Simulation summary

## wurtzite gallium(III) nitride, -3% equibiaxial strain in (11-20)
GFN1-xTB (tight binding) results
remark: without LO-TO splitting
highest zone-center phonon: 500 cm-1
expt.: unstrained GaN (P63mc): highest zone-centre phonon 692 cm⁻¹ (300 K, inelastic x-ray scattering)

## HfZrN₂ (P4/mmm, tetragonal), uniaxial strain ε = -2% along [100]
rev-vdW-DF2 results
remark: without LO-TO splitting
highest zone-center phonon: 543 cm-1

## 1T-tantalum diselenide, -2.25% (0001) biaxial strain, out-of-plane dimension fixed
LDA results
remark: without LO-TO splitting
highest zone-center phonon: 280 cm-1

## SnPBr (P3m1, trigonal), at a pressure of 0.5 GPa
rVV10 results
remark: without LO-TO splitting
highest zone-center phonon: 292 cm-1

## TiGeO₄ (F-43m, cubic), at a pressure of 1.5 GPa
MACE-MPA-0+D3(BJ) (machine-learned potential) results
remark: without LO-TO splitting
highest zone-center phonon: 970 cm-1

## h-scandium mononitride (P6₃/mmc, hexagonal)
PBEsol results
remark: without LO-TO splitting
highest zone-center phonon: 503 cm-1
expt.: ScN (Fm-3m): highest zone-centre phonon 340.7 cm⁻¹ (film, spectroscopic ellipsometry)

## lead titanium oxide (P4mm, tetragonal)
LDA results
remark: without LO-TO splitting
highest zone-center phonon: 615 cm-1
expt.: highest zone-centre phonon 794 cm⁻¹ (tetragonal, single crystal, A1(LO3) mode, Raman)

## CuPt-ordered InGaSb₂
MACE-MPA-0 (machine-learned potential) results
remark: without LO-TO splitting
highest zone-center phonon: 194 cm-1

## GaAlP₂ (P3m1, trigonal), uniaxial strain ε = -2% along [11-20]
r2SCAN results
remark: without LO-TO splitting
highest zone-center phonon: 447 cm-1

## InAl2P3 (P3m1), at 4 GPa
PBE results
remark: without LO-TO splitting
highest zone-center phonon: 454 cm-1

## zinc-blende cadmium telluride (F-43m, cubic), +0.75% equibiaxial strain in (001)
LDA results
remark: without LO-TO splitting
highest zone-center phonon: 150 cm-1
expt.: unstrained CdTe (F-43m): highest zone-centre phonon 141 cm⁻¹ (Raman scattering)

## HfSSe, two-dimensional crystal
WC results
remark: without LO-TO splitting
highest zone-center phonon: 312 cm-1